GaGeO3(OH) (Pmc21), no spin
functional: DFT-r2SCAN
atomic volume: 9.2 Å³/atom

SmOBr (P4/nmm)
functional: rev-vdW-DF2
atomic volume: 20.6 Å³/atom
expt.: volume = 20.50 Å³/atom (diffraction)

monoclinic Al3AgS5 (Cm, #8)
functional: r2SCANh
total magnetic moment per atom: 0.00 μB/atom

orthorhombic Ni3LiB2 (Imma, #74)
functional: DFT-r2SCAN
E_f: -0.30 eV/atom

monoclinic TlBSe2S (Cc, #9)
functional: DFT-HSE06
theoretical bandgap: 1.64 eV

orthorhombic gadolinium sesquisulfide (Pnma, #62)
functional: DFT-PBE
largest atomic magnetic moment: 6.89 μ_B
saturation magnetisation μ_0M_s: 0.00 T
energetic preference for ferromagnetism over the lowest-lying alternative ordering: -6.8 meV per magnetic atom

tetragonal SnLa2Se4 (I-42d, #122)
functional: DFT-HSE06
theoretical smallest valence-to-conduction band separation at the same k-point: 2.40 eV

orthorhombic CrSiO2F2 (Cmcm, #63)
functional: DFT-HSE06
theoretical smallest valence-to-conduction band separation at the same k-point: 4.56 eV

orthorhombic potassium osmate (Amm2, #38)
functional: DFT-r2SCAN
mass density: 4.94 g cm⁻³
E_compound − E_competing phases: -22 meV per atom
cohesive energy: 4.60 eV/atom

BiTe2O5Br (P4/mmm)
functional: DFT-HSE06
theoretical smallest valence-to-conduction band separation at the same k-point: 1.90 eV

TmScTeS2 (C2/m)
functional: DFT-r2SCAN
atomic volume: 27.0 Å³/atom

Y2InGe2 (P4/mbm)
functional: DFT-PBE
atomic volume: 23.2 Å³/atom